According to vdW-DF3-opt1, Mg3BN3 in P4/mmm (-1% uniaxial strain along [001]) (remark: doubtful: the gap is so narrow that the bands may be crossed or inverted) has a calculated lowest direct band-gap energy E_dir of 0.349 eV. At the r²SCAN level, LiNaMoSe4 in I-4 shows a calculated lowest direct band-gap energy E_dir of 1.518 eV. At the RS-DDH level, GaNbF6 in Fm-3m shows a calculated lowest direct band-gap energy E_dir of 7.003 eV. At the PBEsol level, InAlSe3 in Cc shows a calculated lowest direct band-gap energy E_dir of 1.174 eV. At the HISS+SOC level, Pb5CdS5Se in P3m1 (uniaxial strain ∥ [0001]: +1%) shows a calculated lowest direct band-gap energy E_dir of 0.709 eV. At the DD-r²SCANH level, magnesium telluride (MgTe) in R-3m ((0001)-plane biaxial strain: +0.5%) shows a calculated lowest direct band-gap energy E_dir of 3.552 eV. Experiment gives unstrained MgTe (F-43m) a band gap of 3.67 eV (2 K). According to r²SCANh, TiGe3O8 in C2/m has a calculated lowest direct band-gap energy E_dir of 3.412 eV. According to HISS, Sc2CuAgSe4 in Cm (pressurized to 6 GPa) has a calculated lowest direct band-gap energy E_dir of 1.989 eV. According to B3LYP+SOC, ordered MgBiS2Br0.5Cl0.5 in Cm has a calculated lowest direct band-gap energy E_dir of 2.904 eV. According to HSE06, Mg2AgInS4 in I-42m has a calculated lowest direct band-gap energy E_dir of 2.843 eV. According to TPSSh, InBN2 in P-4m2 ((110)-plane biaxial strain: -1.5%) has a calculated lowest direct band-gap energy E_dir of 1.515 eV. According to evGW0@PBEsol, AgBS2 in P21 has a calculated lowest direct band-gap energy E_dir of 2.317 eV. According to AM05, RbNbCl6 in R-3 (pressurized to 8 GPa) has a calculated lowest direct band-gap energy E_dir of 2.078 eV. At the PBEsol level, Hg3NBr3 in Pm shows a calculated lowest direct band-gap energy E_dir of 0.389 eV. According to PBEsol, CdZn2In2O6 in R3m (pressurized to 5 GPa) has a calculated lowest direct band-gap energy E_dir of 0.424 eV. At the r²SCANh level, GaScGe2O7 in C2 shows a calculated lowest direct band-gap energy E_dir of 5.143 eV.